Crystal & Space group & System & Method & Remark & Result & expt. \\
\hline
HeNi48N16 & P312, No. 149 & without spin polarization & r2SCAN meta-GGA & - & density ρ 8.10 g/cm3; cohesive energy (E_coh) 4.53 eV atom⁻¹; DOS at E_F 0.524 per eV per atom & - \\
NbTe5 & Cmcm, No. 63 & - & vdW-DF-cx & - & theoretical bandgap 0.00 eV & - \\
(111) A15 trimolybdenum silicide surface & Pm-3n, No. 223 & - & r2SCAN meta-GGA & - & surface energy per unit area 3.04 J/m2 & - \\
AcRh2In2 & P4/nmm & - & r2SCAN meta-GGA & - & theoretical bandgap 0.00 eV & - \\
(011) strontium gallate surface & Ama2, No. 40 & - & r2SCAN meta-GGA & may be polar & surface energy per unit area 1.25 J/m2 & - \\
CuSn2Sb3 & R3m & element: Sn & r2SCAN+rVV10, calibrated & - & ¹¹⁹Sn isomer shift 2.49 mm/s & - \\
mitrofanovite Pt3Te4 & - & - & r2SCAN+D4 & - & modulus of rigidity (G) 34 GPa; elastic modulus 86 GPa & - \\
ordered ZnTe0.5S0.5 & Cm, No. 8 & - & HSE06 hybrid DFT & - & theoretical minimum direct energy gap 2.15 eV & - \\
(001) Pb5HgTh2 surface & Pbam, No. 55 & - & r2SCAN meta-GGA & - & surface energy per unit area 0.64 J/m2 & - \\
HfO2 & Pca21 & - & r2SCAN+rVV10 & - & modulus of rigidity (G) 122 GPa; elastic modulus 310 GPa & HfO2 (P21/c): shear modulus = 109.2 GPa (powder, sonic resonance at room temperature); HfO2 (monoclinic, P21/c): Young's modulus = 240 GPa (298 K) \\
ordered ZnSn0.5Si0.5P2 & I-4, No. 82 & - & r2SCAN+rVV10 & - & bulk modulus B_0 85 GPa & - \\
(110) wurtzite-derived Mg2PN3 surface & - & - & r2SCAN+rVV10 & - & surface energy per unit area 2.07 J/m2 & - \\
chalcopyrite LISe & - & - & HSE06 hybrid DFT & - & theoretical bandgap 2.58 eV & LiInSe2 (Pna21): band gap = 2.86 eV \\
Ti3Y2O8Cl2 & Pbcn, No. 60 & - & r2SCAN meta-GGA & - & magnetic moment per atom 0.00 μB/atom & - \\
FeBi25O39 & P1, No. 1 & - & r2SCAN+U & - & surface V_O formation energy 3.11 eV & - \\
Sn2Te3 & R-3m, No. 166 & - & r2SCANh & - & theoretical bandgap 0.00 eV & - \\
SnCa7Ge16O40 & Cm, No. 8 & - & r2SCANh & - & E_f -2.20 eV atom⁻¹ & - \\
ordered GaSe0.75S0.25 & P-6m2, No. 187 & - & HSE06+D3 & - & magnetic moment per atom 0.00 μB/atom & - \\
NiV23Sc4Ge24 & C2, No. 5 & - & GGA-PBEsol & - & modulus of rigidity (G) 106 GPa; elastic modulus 259 GPa & - \\
Co3Nb3C & Fd-3m, No. 227 & - & GGA-PBEsol & - & E_f -0.33 eV atom⁻¹ & - \\
inverse Heusler RuMn2Si & - & - & r2SCAN meta-GGA & - & largest local moment 3.28 μ_B; saturation magnetization 0.48 T; absolute spin polarisation at the Fermi level 100 % & - \\
(1-10) Sc6La17BaO36 surface & P1, No. 1 & - & r2SCAN meta-GGA & - & surface energy per unit area 0.99 J/m2 & - \\
PbSi7N10 & Pc & - & HSE06 hybrid DFT & - & theoretical minimum direct energy gap 4.24 eV; theoretical electronic band gap E_g with SOC included 3.57 eV & - \\
monazite-type strontium selenate & - & - & HSE06 hybrid DFT & - & theoretical bandgap 6.07 eV & - \\
V5C2 & C2/m & (15-2) surface & r2SCAN meta-GGA & - & work function 3.45 eV & - \\
ordered Mg0.25Cd0.75Te & P-43m, No. 215 & - & r2SCAN+rVV10 & - & static dielectric constant used in the polaron calculation 9.5; ⟨ħω_LO⟩ 22 meV & - \\
FeBe31O32 & Fmm2, No. 42 & - & r2SCAN0 & the magnetic order is undecided & largest local moment 3.22 μ_B; saturation magnetization 0.10 T & - \\
magnesium monoxide & - & - & r2SCAN meta-GGA & - & density ρ 3.60 g/cm3; cohesive energy (E_coh) 5.25 eV atom⁻¹ & density = 3.57 g/cm³ (periclase, ceramic, 298 K), cohesive energy = 5.25 eV per atom (heat of vaporization) \\
HgBeS2 & I-42d & (110) surface & r2SCAN meta-GGA & on (110), nearest to Hg and S & dissociative adsorption barrier of gas-phase H2 (r2SCAN) 0.826 eV; r2SCAN energy of H2 fragments coadsorbed on neighboring sites 0.13 eV; r²SCAN transition state energy for dissociative chemisorption of H2 0.83 eV & - \\
magnesium antimonate & Pbcn, No. 60 & - & r2SCAN meta-GGA & - & magnetic moment per atom 0.00 μB/atom & - \\
Sb2SiO5 & Cmc21, No. 36 & - & HSE06 hybrid DFT & - & theoretical minimum direct energy gap 4.43 eV; theoretical electronic band gap E_g with SOC included 4.34 eV; density ρ 5.25 g/cm3; energy relative to competing phases 79 meV per atom & - \\
Sn2NdLiO6 & Pmc21, No. 26 & - & r2SCAN meta-GGA & 4f levels left out & theoretical bandgap 3.14 eV & - \\